crystal, space group, system, experiment, functional, remark, atomic volume [Å3/atom]
CrPdNi4, F-43m, -, -, PET-OMat-S (machine-learned potential), not the ground state, 12.0
AgHSe, "Aem2, #39", biaxially strained by +3% in the (100) plane, -, HSE06+D3(BJ), doubtful: it relaxed to a cell whose proportions differ from the given one's by over 8%, 20.1
Heusler CrFe2Ga, Fm-3m, -, volume 12.35 Å³/atom (diffraction), r2SCAN meta-GGA, doubtful, 12.2
InHBr, "C2/m, #12", -, -, WC, -, 30.1
Zr2GeC, "R-3m, #166", -, -, DFT-LDA, -, 15.7
Mg2Cd3SeTe4, "R3m, #160", -, -, r2SCAN+rVV10, -, 32.7
HfAg5, "P4/mmm, #123", -, -, GGA-PBEsol, -, 17.3
Au4In7Pd, "P-43m, #215", -, -, MS-PBEl, -, 22.7
Sc3SiTeSe, Imm2, -, -, PET-MAD-S 1.6 (machine-learned potential), -, 22.4
ScInN2, "P2/m, #10", -, -, PET-OMat-S (machine-learned potential), -, 12.3
RhCd2Zn3, "P4/mmm, #123", -, -, SOGGA, -, 15.7
Mo2W2Se7S, Cm, -1% uniaxial strain along [001], -, PET-MAD-S 1.6+D3(BJ) (machine-learned potential), -, 20.3
NiSn, "P6_3/mmc, #194", -, volume 18.18 Å³/atom (diffraction), BEEF-vdW, -, 17.9
K2VI3F, Immm, -, -, PET-OMat-S (machine-learned potential), -, 33.6
In3GaAsSb3, "R3m, #160", -, -, PET-MAD-S 1.6 (machine-learned potential), -, 31.8
Mo3Ru, "P2/m, #10", -, -, GGA-PBEsol, -, 14.9
HfNbP, "P-62m, #189", -, -, r2SCAN meta-GGA, -, 16.7
CsClF6, R-3m, -2% uniaxial strain along [11-20], -, HISS, -, 18.8
Na2HOCl, "P2_1/m, #11", -, -, PBEsol+D3, -, 14.5
hexagonal MoP, -, -, volume 14.35 Å³/atom (diffraction), GGA-PBEsol, -, 14.1
smithsonite (ZnCO3), -, -, volume 9.39 Å³/atom (diffraction), r2SCAN meta-GGA, -, 9.3
BaZnAl3, "I4mm, #107", -, -, DFT-LDA, -, 21.4
Al3NP2, "P-4m2, #115", +3% strain applied along the [001] axis, -, GGA-PBEsol, -, 16.6
Tl3TeBr, "C2/m, #12", biaxially strained by +1.5% in the (100) plane, -, WC, -, 35.4
Mg3ZnTe4, P-43m, +4.5% biaxial strain in the (111) plane, -, MS1, -, 34.7
TiN, -, -, volume 9.49 Å³/atom (diffraction), DFT-LDA, -, 9.1
SBr, "Aea2, #41", at a pressure of 6 GPa, SBr (Aea2) at ambient pressure: volume 30.02 Å³/atom (diffraction), PBEsol+D3, -, 20.7
ZrSn2S4Se2, "P3m1, #156", -1.5% strain applied along the [11-20] axis, -, MACE-MPA-0+D3(BJ) (machine-learned potential), -, 22.7
Zr6PtSi2, "P-62m, #189", -, -, HSE06 hybrid DFT, -, 19.9
H2InCl5, "P1, #1", -, -, r2SCAN+D3(BJ), -, 24.0
Tl6Si5, "R-3c, #167", -, -, HSE06 hybrid DFT, -, 25.5
RbCaH2F, "P4/mmm, #123", +0.8% strain applied along the [100] axis, -, GGA-PBEsol, -, 17.8